Simulation summary

With PBEsol, we obtain for Fe6AlAsN2 (#121) a net magnetic moment μ of 0.41 μB/atom.

Calculations on Sn2ZrTiO6 (Pmm2) with PBEsol (remark: without LO-TO splitting) yield a highest Γ-point phonon frequency of 753 cm^-1.

With PET-MAD-S 1.6+D3(BJ) (machine-learned potential), we obtain for Sn2S3Se (#156) (+0.5% biaxial strain in the (0001) plane) a strain energy per atom of 0.522 meV/atom and a mean biaxial stress (tension positive) of 0.710 GPa.

With LDA, we obtain for TaNbO5 (#31) a longest Nb bond length in the first coordination shell of 2.198 Å.

Calculations on CsCl-type CoFe with LDA yield a net magnetic moment μ of 2.13 μB/atom. As measured, it has a saturation moment per atom of 2.5 μB (ordered CsCl type, 298 K, atomically ordered, approximate value).

With SevenNet-0 (machine-learned potential), we obtain for lithium orthotitanate (Li4TiO4) (#63) (+2.25% shear strain between [001] and [010]) a strain energy per atom of 0.651 meV/atom and a shear component of the stress tensor of 0.898 GPa.

With PBEsol, we obtain for Ba2YCu3O8 (#123) a mean atomic volume of 12.1 A^3/atom.

With PBEsol, we obtain for tungsten diphosphide (WP2) (#12) (+2% uniaxial strain along [001]) a calculated VBM–CBM gap of 0.00 eV. Experimentally, unstrained WP2 (Cmc21) has a band gap of 0 eV (a metal, no gap).

Calculations on RuAl2 (#123) with PBEsol yield an elastic constant C13 of 89.61 GPa, an elastic constant C33 of 339.7 GPa and an elastic constant C44 of 74.61 GPa.

Calculations on BaGa2SnO6 (R32) with PBE (remark: doubtful: the gap is so narrow that the bands may be crossed or inverted) yield a calculated smallest valence-to-conduction band gap at the same k-point of 0.018 eV.

Calculations on MoReS2Se2 (P-6m2) (+3.6% biaxial strain in the (0001) plane, other dimensions held) with PBE+D3(BJ) yield an electronic density of states near the Fermi level (within about 0.2 eV) of 0.625 states/eV per atom, a strain energy per atom of 24.68 meV/atom and a mean biaxial stress (tension positive) of 5.383 GPa.

With PET-MAD-S 1.6+D3(BJ) (machine-learned potential), we obtain for BiSbSTe2 (#160) (+2% biaxial strain in the (0001) plane) a mean atomic volume of 31.1 A^3/atom.

With PBE, we obtain for Pb2SSe (#25) a lowest q = 0 optical phonon frequency ν_opt (minus sign if imaginary) of -36.05 cm^-1.

With PET-OMat-S+D3(BJ) (machine-learned potential), we obtain for indium trifluoride (InF3) (#167) a bulk modulus K of 24 GPa.

Calculations on Nb3MoCrN5 (#156) (at 3 GPa) with PBEsol yield a (V − V0)/V0 of -0.854 %.

Calculations on matlockite PbFCl (-3% biaxial strain in the (001) plane) with RPBE yield a directional harmonic mean hole mass ⟨1/mh*⟩⁻¹ of 0.935 m0.

Calculations on Sr2BiNbO6 (#123) with PBEsol yield a density of 6.336 g/cm3, an average nearest-neighbor distance of 2.219 Å, a cell parameter a of 4.227 Å, a c of 8.406 Å and an average distance from the Bi site to its 6 nearest neighbors of 2.174 Å.

Calculations on a free-standing 2D crystal of Ti2Pt2S4Te3Se (on the lattice of Sn2Pt2S4Te3Se) with PBEsol yield a calculated VBM–CBM gap of 0.00 eV.

With PBE, we obtain for KLaSn2O6 (#123) (started as Cm) (remark: doubtful: it includes the strain energy of another functional's geometry) an energy difference ΔE with respect to the P4/mmm phase of -0.03 meV/atom.

With PBEsol, we obtain for calcium subnitride (Ca2N) (#166) (on the lattice of Sr2N) a calculated VBM–CBM gap of 0.00 eV.

Calculations on W2S3Se (#10) with LDA (remark: doubtful: it includes the strain energy of another functional's geometry) yield an energy relative to the ordered Pmm2 structure of -1.216 meV/atom.

Calculations on TaWMo2P4 (#8) (-2% biaxial strain in the (100) plane) with PBE yield a cell parameter a of 8.695 Å, a b of 3.191 Å, a c of 8.425 Å, a density of 9.755 g/cm3, an average nearest-neighbor distance of 2.421 Å and a shortest Mo–neighbor distance in the first coordination shell of 2.407 Å.

With r2SCAN, we obtain for SnGeSi5C5 (#8) (+2% biaxial strain in the (001) plane) a longest Si bond length in the first coordination shell of 1.946 Å and an εzz (z normal to the (001) plane) of -0.938 %.

With GW (G₀W₀@LDA), we obtain for rock-salt sodium bromide a calculated VBM–CBM gap of 6.55 eV. As measured, it has a band gap of 7.5 eV (rock-salt, approximate).